{"compound": "Ti2Mo2Si3Ge", "space_group": "Pm, no. 6", "method": "GGA-PBE", "remark": "doubtful: it includes the strain energy of another functional's geometry", "enthalpy of formation [eV per atom]": -0.3}
{"compound": "FeBr3", "space_group": "R-3, no. 148", "system": "(0001)-plane biaxial strain: +1.2%", "method": "rVV10", "mean atomic volume [Å^3/atom]": 28}
{"compound": "SnO2", "space_group": "P6_222, no. 180", "method": "GGA-PBEsol", "mean atomic volume [Å^3/atom]": 23, "experimental value": "SnO2 (P42/mnm): volume 11.97 Å³/atom (diffraction)"}
{"compound": "TiHfPbCaO6", "space_group": "P-42c, no. 112", "method": "MACE-MPA-0 (machine-learned potential)", "mean atomic volume [Å^3/atom]": 13}
{"compound": "FeCdO2", "space_group": "P4/mmm, no. 123", "system": "under 1.5 GPa", "method": "PW91+U", "DOS within ~0.2 eV of E_F [states/eV per atom]": 0.070, "spin polarization around the Fermi energy [%]": 63.55, "maximum local spin moment [Bohr magnetons]": 3.702}
{"compound": "Hf2SrBaO6", "space_group": "P4/mmm, no. 123", "system": "(001)-plane biaxial strain: +1.6%", "method": "GGA-PBE", "calculated E_g [eV]": 3.5}
{"compound": "Mn3Co3Sn2", "space_group": "P-4m2", "system": "on the lattice of Mn3Co3Ga2", "method": "GGA-PBEsol", "average nearest-neighbour interatomic distance [Å]": 2.507, "mean distance d_avg of the 12 nearest atoms from the Sn site [Å]": 2.542}
{"compound": "AlBi2ScO6", "space_group": "R3, no. 146", "method": "MACE-MPA-0 (machine-learned potential)", "remark": "doubtful: it relaxed to a cell whose proportions differ from the given one's by over 8%", "mean atomic volume [Å^3/atom]": 18}
{"compound": "CuSbCl4", "space_group": "C2/m, no. 12", "method": "PET-OMat-S+D3(BJ) (machine-learned potential)", "lowest zone-center optical phonon frequency (negative if imaginary) [cm⁻¹]": -75.23}
{"compound": "VTaO5", "space_group": "Pm, no. 6", "method": "GGA-PBE", "mean atomic volume [Å^3/atom]": 13, "experimental value": "VTaO5 (Pnma): volume 16.19 Å³/atom (diffraction)"}
{"compound": "Cd2PbSSe2", "space_group": "Imm2, no. 44", "method": "GLLB-SC", "calculated lowest direct band-gap energy E_dir [eV]": 2.881}
{"compound": "Ta2ZrC3", "space_group": "P-3m1, no. 164", "system": "(0001)-plane biaxial strain: +1.2%", "method": "AM05", "DOS within ~0.4 eV of E_F [states/eV per atom]": 0.285}
{"compound": "CdMgNa2", "space_group": "P6_3/mmc, no. 194", "method": "LDA", "c33 [GPa]": 27.42, "c44 [GPa]": 5.77}
{"compound": "NaInO", "space_group": "P4/mmm, no. 123", "system": "(001)-plane biaxial strain: +2%", "method": "GGA-PBEsol", "lattice strain perpendicular to the (001) planes [%]": -0.358}
{"compound": "BiSbTe3", "system": "sheet", "method": "HSE06@PBE", "E_vac − E_VBM [eV]": 5.2}
{"compound": "TaVTe4", "space_group": "P2/m, no. 10", "method": "PET-OMat-S (machine-learned potential)", "remark": "doubtful: it relaxed to a cell whose proportions differ from the given one's by over 8%; without LO-TO splitting", "highest-frequency Γ mode without LO–TO splitting [cm⁻¹]": 262}
{"compound": "YNaC2O6", "space_group": "C2, no. 5", "method": "MACE-MPA-0 (machine-learned potential)", "Hill shear modulus [GPa]": 20.74, "Young's modulus E in the Hill approximation [GPa]": 54.89}
{"compound": "MnSrO3", "space_group": "P6_3/mmc, no. 194", "system": "lattice parameters set to BaMnO3 values", "method": "GGA-PBE", "calculated E_g [eV]": 0.4, "experimental value": "MnSrO3 (4H hexagonal perovskite, P63/mmc): band gap 2.5 eV (film, UV-Vis transmission)"}
{"compound": "AlGa2BN4", "space_group": "Cm, no. 8", "method": "r2SCAN+rVV10", "hole effective mass m_h* harmonically averaged over directions [m_0]": 0.611}
{"compound": "In5PAs4", "space_group": "I-4m2, no. 119", "system": "uniaxially strained by +1.5% along [110]", "method": "GFN1-xTB (tight binding)", "mean atomic volume [Å^3/atom]": 28}
{"compound": "willemite-II Si3N4", "space_group": "I-43d, no. 220", "system": "uniaxially strained by -2% along [111]", "method": "GFN1-xTB (tight binding)", "strain-induced change in total energy [meV per atom]": 4.323, "uniaxial stress σ (positive in tension) [GPa]": -6.671}
{"compound": "In5PAsSb3", "space_group": "R3m", "method": "PET-MAD-S 1.6 (machine-learned potential)", "remark": "without LO-TO splitting", "highest-frequency Γ mode without LO–TO splitting [cm⁻¹]": 301}
{"compound": "Sn8AuPd", "space_group": "C222, no. 21", "system": "(001) in-plane biaxial strain of +2%, no out-of-plane cell relaxation", "method": "GGA-PBEsol", "calculated E_g [eV]": 0.0}
{"compound": "AlMgLiF6", "space_group": "P312, no. 149", "method": "PET-MAD-S 1.6 (machine-learned potential)", "compression modulus [GPa]": 92}
{"compound": "AlB3N4", "space_group": "P3m1, no. 156", "system": "(11-20)-plane biaxial strain: -2%", "method": "r2SCAN+D4", "hole effective mass m_h* harmonically averaged over directions [m_0]": 0.975}
{"compound": "WHfO4", "space_group": "P4/mmm, no. 123", "method": "AM05", "DOS within ~0.2 eV of E_F [states/eV per atom]": 0.701}
{"compound": "TiZrSn2O6", "space_group": "P4mm, no. 99", "method": "r²SCAN", "calculated density [g/cc]": 5.744, "average nearest-neighbour interatomic distance [Å]": 2.024, "unit cell dimension a [Å]": 3.933, "cell parameter along the c axis [Å]": 8.830, "mean distance d_avg of the 4 nearest atoms from the Sn site [Å]": 2.383}
{"compound": "TiNbCN", "space_group": "P4/mmm", "method": "LDA", "enthalpy of formation [eV per atom]": -1.3}
{"compound": "HfSSe", "space_group": "P2/m, no. 10", "system": "(100)-plane biaxial strain: +1.5%", "method": "PBE+D3(BJ)", "remark": "without LO-TO splitting", "highest-frequency Γ mode without LO–TO splitting [cm⁻¹]": 304}
{"compound": "Li2MgBi", "space_group": "P4/mmm", "method": "r²SCAN", "remark": "without LO-TO splitting", "highest-frequency Γ mode without LO–TO splitting [cm⁻¹]": 324}
{"compound": "VFeO3", "space_group": "R3", "method": "GGA-PBEsol", "magnetic moment [μB/atom]": 0.0, "experimental value": "VFeO3 (phase not stated): saturation moment per atom 0.03 μB (4.2 K, at 11 kG, weak net moment, vibrating coil magnetometer)"}
{"compound": "ZrAl2MgO6", "space_group": "R32, no. 155", "method": "SevenNet-0+D3(BJ) (machine-learned potential)", "mean atomic volume [Å^3/atom]": 9}